Simulation summary

formula  space group  case  functional  result  measured
Cs2SrTa2O7  C2/c  -  r²SCAN  cell volume per atom 19 Å³ per atom  -
BaPd2Ge2  I4/mmm  -  r2SCAN, from the optical spectrum  free-carrier plasma frequency ωp 4.89 eV  -
AgTaS2  R3m  -  r²SCAN  E_f -0.8 eV/atom  -
Er3GaS6  Cmc21  temperature: 300  r²SCAN  largest eigenvalue of κ_lat (r2SCAN, phonon BTE, T = 300 K) 3.54 W/m·K; average lattice thermal conductivity κL at 300 K without isotope scattering (Boltzmann transport equation, r2SCAN) 3.20 W/m·K; four-phonon contribution to the total scattering rate of heat-carrying phonons at 300 K (BTE, r2SCAN) 5 %; phonon mean free path at 50% cumulative lattice thermal conductivity at 300 K (BTE, r2SCAN) 65.3 nm  -
TlBS2  R-3m  -  r2SCAN+rVV10  cell volume per atom 20 Å³ per atom  volume 20.49 Å³/atom (diffraction)
Li2HgSn  P4/mmm  -  DFT-LDA  cell volume per atom 17 Å³ per atom  -
Ag2HgAl2Se5  Cm  -  r²SCAN  crystallographic density Dx 5.62 g/cm3; E_hull (compound itself excluded from the hull) 32 meV atom⁻¹; E_coh 3.22 eV/atom  -
fluorite calcium fluoride  -  -  HSE  cell volume per atom 14 Å³ per atom  volume 13.50 Å³/atom (100 K, diffraction)
indium(I) bromide  P4/nmm  -  r²SCAN  electron band mass 0.26 m_e  -
Zr3Cu2  I4/mmm  -  DFT-LDA  cell volume per atom 17 Å³ per atom  -
Na2Ga3N3  P3m1  -  r²SCAN  net spin moment 0.0 Bohr magnetons per atom  -
SrGaGe  P-6m2  -  r²SCAN  cell volume per atom 25 Å³ per atom  -